r²SCAN+rVV10 gives Cr<sub>3</sub>Ga [R-3m, No. 166] an energy above competing phases of 7 meV/atom and a states at Fermi level of 0.00 per eV per atom. GGA-PBE predicts that Li<sub>6</sub>Sc<sub>3</sub>Si<sub>5</sub> [Immm, No. 71] has a net moment of 0.00 μB/atom. r²SCAN+rVV10 predicts that AsP [Cmc2<sub>1</sub>, No. 36] has an exfoliation energy of 26.4 meV/Å². r²SCAN+rVV10 gives LiO<sub>2</sub> (lithium superoxide) [R-3m, No. 166] a bulk modulus of 66 GPa. a study of an altermagnet's splitting in HSE06 (with r²SCAN+U's k-mesh correction) gives Cu2NiF6 [P21/c] (remark: from a coarse k-mesh) a mean altermagnetic splitting in HSE06 of 0.035 eV. r²SCAN+D4 gives Lu<sub>2</sub>Te<sub>3</sub> (lutetium(III) telluride) [Fddd, No. 70] a volume of 32.8 Å³/atom. r²SCAN gives TiCoGe [F-43m, No. 216] a volume of 14.8 Å³/atom. HSE gives CuMnSeI [I2<sub>1</sub>2<sub>1</sub>2<sub>1</sub>, No. 24] a calculated least direct gap of 2.56 eV and a density of 4.92 g/cm³. DD-r²SCANH with spin-orbit coupling predicts that RbCuZrS3 [Cmcm] has a calculated band gap of 1.69 eV. When it is measured, the band gap is 1.44 eV (diffuse reflectance). r²SCAN+U gives CrIClF [Fddd] a largest atomic moment of 2.48 μB, a magnetisation of 0.00 T and a lead of parallel spins over the best other order of -13 meV per magnetic atom. HSE predicts that CaCd<sub>2</sub>As<sub>2</sub> [P-3m1, No. 164] has a volume of 24.4 Å³/atom. When CaCd2As2 (P-3m1) is measured, the volume is 23.99 Å³/atom (diffraction). r²SCAN+rVV10 predicts that Cs2PdI2Br2 [Cmmm] has a net moment of 0.00 μB/atom. r²SCANh predicts that MgZn3S4 [I-42m] has a net moment of 0.00 μB/atom. GGA-PBE gives Pd13Ga5 [C2/m] an energy of formation of -0.55 eV/atom. r²SCAN+rVV10 gives K<sub>3</sub>In<sub>7</sub>Cl<sub>10</sub> [P1, No. 1] a volume of 31.9 Å³/atom. r²SCAN predicts that Cs<sub>2</sub>NaTlF<sub>6</sub> [Fm-3m, No. 225] has a bulk modulus of 40 GPa.